ordered Ga0.2Al0.8As in I-4m2 by PBEsol (remark: doubtful) -> effective mass of electrons 0.32 m_e
ordered Ge0.25Si0.75 in I-42d, uniaxial strain ∥ [100]: -3% by HSE06 -> length of lattice vector c 11.08 angstrom, calculated density 3.185 g/cm3, mean nearest-neighbour (NN) spacing 2.358 angstrom, min. Ge–1NN distance 2.392 angstrom, longest Ge–neighbour distance in the first coordination sphere 2.392 angstrom, ⟨ε_⊥⟩ 0.850 %
PdAuZn in Cm by r2SCAN -> near-Fermi-level density of states (DOS, window half-width ≈ 0.2 eV) 0.213 states/eV per atom
ZrGe in Cmcm, +1.5% isotropic strain within the (001) plane by HSE06 -> calculated E_gap 0.00 eV [expt.: unstrained ZrGe (Pnma): band gap = 0 eV (metallic, no gap)]
InTe in R-3m, -1.6% isotropic strain within the (0001) plane by LDA -> calculated E_gap 0.35 eV [expt.: unstrained InTe (tetragonal TlSe-type, I4/mcm): band gap = 0.4 eV (77 K, scanning tunnelling spectroscopy)]
ordered Zr0.5Ti1.5Mo3Cr in R3m by PBEsol -> elastic modulus C33 285.1 GPa, elastic modulus C44 59.12 GPa, Poisson's ratio (Voigt–Reuss–Hill average) 0.355, longitudinal sound velocity v_l (polycrystalline) 6.089 km s⁻¹, transverse sound velocity v_t of the polycrystalline aggregate 2.890 km s⁻¹, Debye temperature Θ_D from the average sound velocity 384.6 K
Ta3Nb2Ag in P4/mmm by PBEsol -> near-Fermi-level density of states (DOS, window half-width ≈ 0.2 eV) 0.927 states/eV per atom, Hill-averaged shear modulus G_H 55.31 GPa, Young's modulus E in the Hill approximation 150.9 GPa, elastic modulus C11 259.1 GPa, elastic modulus C12 168.6 GPa, elastic modulus C13 142.3 GPa
Rb2SrMgBi2 in P-4m2 by PBE0 (remark: without LO-TO splitting) -> highest optical phonon frequency at Γ 180 cm-1
CaO2 in Pna21, -2% isotropic strain within the (001) plane by r²SCAN+D3(BJ)-ATM -> energy difference ΔE with respect to the unstrained lattice 5.131 meV atom⁻¹, mean biaxial stress (tension positive) -3.367 GPa
TiNi2 in Fd-3m by PBEsol -> incompressibility 205 GPa
α-VIr by BEEF-vdW (remark: doubtful: it includes the strain energy of another functional's geometry) -> ΔE_f -0.51 eV per atom
orthorhombic CsPbBr3, uniaxial strain ∥ [001]: +1.6% by PBEsol -> lowest optical phonon frequency at Γ (imaginary shown as negative) 18.02 cm-1, direction-averaged optical dielectric constant 4.058, long-wavelength refractive index n_∞ averaged over polarisation directions 2.014
InGa5As5Sb in P3m1 by HSE06 (remark: doubtful: the gap is so narrow that the bands may be inverted) -> m_h* (harmonic average over directions) 0.121 m_e
Cu3Au-type Pd3Sn by r2SCAN -> longitudinal sound velocity v_l (polycrystalline) 4.706 km s⁻¹, transverse sound velocity v_t of the polycrystalline aggregate 2.339 km s⁻¹, Debye temperature Θ_D from the average sound velocity 309.6 K
hexagonal MnCoGe in P63/mmc, +1.6% isotropic strain within the (10-10) plane by r2SCAN -> calculated E_gap 0.00 eV
Co3Ag2Ni3 in P3m1 by LDA -> magnetization M 0.82 μB/atom
LuNi4Au in F-43m by r²SCAN+rVV10 -> atomic volume 13.2 Å³ per atom
HfSn2O6 in R-3, under an applied pressure of 2 GPa by HSE06+D3(BJ) -> calculated E_gap 4.22 eV
RbLiZn3O4 in Cm by r2SCAN -> atomic volume 12.6 Å³ per atom
MgMoN2 in P63/mmc, ε = +2% along [0001], all other strain components zero by PBEsol -> lowest optical phonon frequency at Γ (imaginary shown as negative) 114.0 cm-1, direction-averaged optical dielectric constant 11.41, long-wavelength refractive index n_∞ averaged over polarisation directions 3.378
SrLaRu in Cmcm by PBEsol (remark: without LO-TO splitting) -> highest optical phonon frequency at Γ 133 cm-1
Ta3IrGa5 in P-62m by PET-OMat-S (machine-learned potential) -> incompressibility 156 GPa
Ba2MgCrO6 in Fm-3m by PBEsol -> lowest optical phonon frequency at Γ (imaginary shown as negative) 125.0 cm-1
AlB3N4 in P-43m by PBEsol -> atomic volume 7.0 Å³ per atom
CuAuZnGeTe4 in I-4 by r2SCAN -> atomic volume 28.6 Å³ per atom
Ga7P3As3Sb in R3m, uniaxial strain ∥ [0001]: +1.2% by MACE-MPA-0 (machine-learned potential) -> atomic volume 23.3 Å³ per atom
ordered Sn0.1Si0.9 in R3m by r2SCAN (remark: without LO-TO splitting) -> highest optical phonon frequency at Γ 504 cm-1
K2Na2GeO4 in C2/m by r2SCAN (remark: without LO-TO splitting) -> highest optical phonon frequency at Γ 551 cm-1
LuSi2TaO8 in I-4m2 by PET-OMAD-S (machine-learned potential) -> atomic volume 10.8 Å³ per atom
WTiRh6 in P-6m2 by MACE-MPA-0 (machine-learned potential) -> Hill-averaged shear modulus G_H 120.9 GPa, Young's modulus E in the Hill approximation 318.1 GPa, elastic modulus C11 501.1 GPa, elastic modulus C12 192.2 GPa, elastic modulus C13 185.0 GPa, elastic modulus C33 458.4 GPa
Ga5Al2NAs6 in R3m by r2SCAN -> lowest optical phonon frequency at Γ (imaginary shown as negative) 34.17 cm-1
ordered Ga0.25Al0.75P0.75Sb0.25 in P3m1 by HSE06 -> lowest optical phonon frequency at Γ (imaginary shown as negative) 55.25 cm-1